{"compound": "I2O6Zn", "space_group": "P21", "method": "PBE0@PBE", "theoretical band gap [eV]": 5.49, "observed": "band gap 3.9 eV (powder, optical absorption edge)"}